Computed values

dibarium stannate (I4/mmm) by CHGNet 0.3.0 (machine-learned potential) => polycrystalline shear modulus in the Voigt-Reuss-Hill approximation 39.89 GPa, VRH Young's modulus 104.3 GPa, second-order elastic constant C11 156.4 GPa, second-order elastic constant C12 46.14 GPa, second-order elastic constant C13 65.57 GPa, second-order elastic constant C33 147.8 GPa
Y2Te2S, two-dimensional crystal by PBE+rVV10L => electron affinity 5.0 eV
C7Si (P3m1) by PET-MAD-S 1.6 (machine-learned potential) => average volume per atom 7 Å3/atom
Co4NiSi10 (Immm) by DFT-PBEsol => formation energy from the elements -0.6 eV per atom
TaMo2ReS8 (Pmm2), -1% biaxial strain parallel to (010) by r2SCAN+D3(BJ) => longest S–neighbour distance in the first coordination sphere 2.438 Å, out-of-plane strain normal to (010) 0.406 %
Pb3C2Ge (P3m1) by PET-OMat-S (machine-learned potential) => second-order elastic constant C44 18.81 GPa, Poisson's ratio from the Hill-averaged bulk and shear moduli 0.342, v_L (polycrystal) 3.038 km/s, polycrystalline transverse sound velocity 1.487 km/s, elastic Debye temperature θ_D 173.7 K
WO2F2 (Pmc21), -2% biaxial strain in the (100) plane by rev-vdW-DF2 => average volume per atom 19 Å3/atom
CsCl-type cobalt monosilicide by DFT (LDA) => net magnetization 0.1 μ_B/atom
AgAl (P-6m2), -1.6% biaxial strain parallel to (0001) by DFT (LDA) => out-of-plane strain normal to (0001) 1.536 %
Pb3Se2Te (C2/m), +1% biaxial strain parallel to (001) by HSE06@PBE => calculated bandgap 0.5 eV
MnCoP (P-62m), +2.4% biaxial strain in the (0001) plane by DFT-PBE => out-of-plane strain normal to (0001) -2.114 %
ordered Ge0.5Sn2.5N4 (F-43m), +1.5% [001] uniaxial strain by DFT-r2SCAN => conduction-band effective mass 0.12 m_e
chalcopyrite ZnGeAs2 (I-42d) by PBE+D3(BJ) => average volume per atom 23 Å3/atom; vs expt.: volume 22.40 Å³/atom (diffraction)
rhombohedral germanium monotelluride by optB88-vdW (remark: without LO-TO splitting) => maximum zone-center phonon frequency (no LO-TO splitting) 147 cm⁻¹; vs expt.: highest zone-centre phonon 122 cm⁻¹ (rhombohedral, A1 mode, Raman)
V3Mn3Sn2 (Pm), +2% uniaxial strain along [010] by DFT-PBEsol (remark: doubtful) => D(E) averaged from about 0.2 eV below to about 0.2 eV above E_F 0.818 states/eV per atom, spin polarisation near the Fermi level 10.54 %, max. atomic spin moment m_s 1.746 Bohr magnetons, E_strained − E_unstrained 3.375 meV atom⁻¹, σ (uniaxial, tension positive) 3.742 GPa
RuMo7 (P2/m) by DFT-PBE => calculated bandgap 0.0 eV